DFT results

When RbLiCl2 (I-42d) is calculated with r²SCAN+rVV10, the cell volume per atom is 25.9 Å³ per atom.
We ran r2SCAN on tetragonal CaRhH2 (P4/mmm, no. 123) and found that its formation energy from the elements is -0.62 eV per atom.
We ran r2SCAN on cubic LaYRu4 (F-43m, no. 216) (remark: the magnetic order is undecided) and found that its net magnetic moment μ is 0.09 μB per atom.
We ran r2SCAN on tetragonal TaV4C5 (I4/m, no. 87) and found that its net magnetic moment μ is 0.00 μB per atom.
When monoclinic Li4AgF5 (C2/m, no. 12) is calculated with HSE06, the calculated smallest direct band-gap energy E_g,dir is 4.97 eV.
When Li2Pb2Te3 (R-3m) is calculated with r²SCAN, of the electrons alone, at long wavelengths, the index of refraction is 3.540 and the birefringence magnitude is 0.629.
We ran HSE06 on orthorhombic Ca2Si and found that its calculated smallest direct band-gap energy E_g,dir is 0.71 eV. Experimentally, Ca2Si (Pnma) has a band gap of 0.9 eV (298 K, from conductivity slope or optical absorption edge, not stated which).
When hexagonal ZrF3 (P63/mcm, no. 193) is calculated with rev-vdW-DF2, the cell volume per atom is 15.3 Å³ per atom.
We ran r2SCAN on rhombohedral CsCrTe2 (R-3m, no. 166) and found that its formation energy from the elements is -0.79 eV per atom.
When (HF)(NF3) (P21) is calculated with r²SCAN+D4, the net magnetic moment μ is 0.00 μB per atom.
When ZnMoO4 (P2/c) is calculated with LDA, the cell volume per atom is 10.4 Å³ per atom. In the lab, ZnMoO4 (P-1) shows a volume of 14.27 Å³/atom (diffraction).
When orthorhombic NbPdAu (Imm2, no. 44) is calculated with PBEsol, the resistivity of a square wire of width 8 nm at 300 K is 19.0 μΩ cm.
We ran r2SCAN on orthorhombic Hf3CTe (Cmcm, no. 63) and found that its energy width of the hyperbolic regime is 0.00 eV, its C*_ab is 8, its lightness index L* is 75, its a* (+ red, − green) is -1, its color coordinate b* is 8 and its minimum plasma energy over polarizations is 2.10 eV.
When orthorhombic NiTaTe5 (Cmcm, no. 63) is calculated with r²SCAN+rVV10, the net magnetic moment μ is 0.00 μB per atom.
We ran r2SCAN on tetragonal BaMg2Cd2 (P4/nmm, no. 129) and found that its formation energy from the elements is -0.20 eV per atom.
We ran r²SCAN+D4 on monoclinic GaPH3Cl (Cm, no. 8) and found that its formation energy from the elements is -0.38 eV per atom.